NbW3AlN5 (space group P3m1, no. 156) by MACE-MPA-0 (machine-learned potential) -> C11 579.6 GPa, C12 288.1 GPa, C13 178.5 GPa, C33 712.8 GPa, C44 -684.6 GPa
ZrIr (space group Pm-3m) by SevenNet-0 (machine-learned potential) (remark: doubtful: the cell is unstable against strain in DFT) -> C11 169.6 GPa, C12 191.5 GPa, C44 33.78 GPa
NaInO2 (space group R-3m, no. 166) by PBEsol (remark: doubtful: the cell is unstable against strain in DFT) -> C11 157.2 GPa, C12 59.27 GPa, C13 42.16 GPa, C33 250.8 GPa, C44 -26.20 GPa
PbCdTe2 (space group P3m1, no. 156) by MACE-MPA-0 (machine-learned potential) -> C11 35.67 GPa, C12 19.66 GPa, C13 22.30 GPa, C33 43.56 GPa, C44 -1.02 GPa
CsKMgS2 (space group P-4m2, no. 115) by r2SCAN -> C11 32.15 GPa, C12 38.89 GPa, C13 19.03 GPa, C33 54.26 GPa, C44 7.86 GPa
tetragonal SrC2 (space group I4/mmm, no. 139) by r2SCAN -> C11 90.51 GPa, C12 31.73 GPa, C13 14.55 GPa, C33 186.4 GPa, C44 -0.45 GPa
WAl (space group P4/mmm, no. 123) by r2SCAN (remark: doubtful: the cell is unstable against strain in DFT) -> C11 477.1 GPa, C12 58.48 GPa, C13 119.2 GPa, C33 327.6 GPa, C44 87.86 GPa
Ce2BiAlO6 (space group P4/mmm, no. 123) by MACE-MPA-0 (machine-learned potential) -> C11 225.3 GPa, C12 156.9 GPa, C13 75.10 GPa, C33 261.1 GPa, C44 -21.83 GPa
SrAl2TiO6 (space group P4/mmm, no. 123) by rigid-ion Morse (force field) -> C11 207.2 GPa, C12 224.2 GPa, C13 131.5 GPa, C33 314.4 GPa, C44 36.85 GPa
SnCdO2 (space group P4mm, no. 99) by PBE+D3(BJ) (remark: doubtful: the cell is unstable against strain in DFT) -> C11 39.79 GPa, C12 62.92 GPa, C13 18.50 GPa, C33 30.65 GPa, C44 -20.69 GPa
Zr2VN (space group P6_3/mmc, no. 194) by MACE-MPA-0 (machine-learned potential) -> C11 98.21 GPa, C12 223.7 GPa, C13 71.73 GPa, C33 204.4 GPa, C44 12.85 GPa
Pd4Ag5Sn3 (space group P3m1, no. 156) by MACE-MPA-0 (machine-learned potential) -> C11 141.8 GPa, C12 81.40 GPa, C13 61.65 GPa, C33 131.3 GPa, C44 14.52 GPa
fcc In by PET-MAD-S 1.6 (machine-learned potential) -> C11 35.07 GPa, C12 40.29 GPa, C44 2.96 GPa
ordered Hf0.5Ti0.5VSi2 (space group R3m, no. 160) by MACE-MPA-0 (machine-learned potential) -> C11 174.1 GPa, C12 122.6 GPa, C13 100.0 GPa, C33 176.4 GPa, C44 49.87 GPa
YB6 (space group Pm-3m, no. 221) by PET-OMAD-S (machine-learned potential) -> C11 359.0 GPa, C12 75.96 GPa, C44 -53.27 GPa
ThAu2Ge2 (space group P4/nmm) by SevenNet-0 (machine-learned potential) (remark: doubtful: it relaxed to a cell whose proportions differ from the given one's by over 8%) -> C11 125.3 GPa, C12 106.3 GPa, C13 107.2 GPa, C33 135.0 GPa, C44 -14.89 GPa
face-centered cubic Pt by GFN1-xTB (tight binding) -> C11 196.1 GPa, C12 192.3 GPa, C44 -29.84 GPa [measured: C11 348.7 GPa (single crystal, 300 K, inelastic X-ray scattering), C12 250.7 GPa (cubic, single crystal), C44 76.5 GPa (single crystal, 300 K)]
InAl3C3 (space group P-6m2, no. 187) by PET-MAD-S 1.6 (machine-learned potential) -> C11 234.4 GPa, C12 110.8 GPa, C13 46.49 GPa, C33 273.2 GPa, C44 -3.11 GPa
Mo2Ni (space group Fm-3m, no. 225) by PET-OMat-S (machine-learned potential) (remark: doubtful: the cell is unstable against strain in DFT) -> C11 213.3 GPa, C12 208.6 GPa, C44 -53.71 GPa
fcc Mo by PET-MAD-S 1.6 (machine-learned potential) (remark: doubtful: the cell is unstable against strain in DFT) -> C11 76.72 GPa, C12 206.1 GPa, C44 -39.91 GPa
MnCoPd3Fe3 (space group P-4m2, no. 115) by SevenNet-l3i5 (machine-learned potential) -> C11 39.26 GPa, C12 118.3 GPa, C13 34.88 GPa, C33 79.06 GPa, C44 20.25 GPa
Na2O (space group Pn-3m, no. 224) by PET-MAD-S 1.6 (machine-learned potential) -> C11 28.30 GPa, C12 35.18 GPa, C44 12.36 GPa
wurtzite AlN (space group P63mc), on the lattice of WN by PBE -> C11 367.1 GPa, C12 139.4 GPa, C13 -162.6 GPa, C33 -313.8 GPa, C44 21.45 GPa [measured: unstrained AlN (P63mc): C12 140 GPa, C13 98.9 GPa (single crystal, 300 K); unstrained AlN (wurtzite, P63mc): C11 410 GPa (300 K), C33 395 GPa, C44 125 GPa (298 K)]
MoMg (space group Pm-3m, no. 221) by MACE-MPA-0 (machine-learned potential) (remark: doubtful: the cell is unstable against strain in DFT) -> C11 26.34 GPa, C12 117.0 GPa, C44 90.59 GPa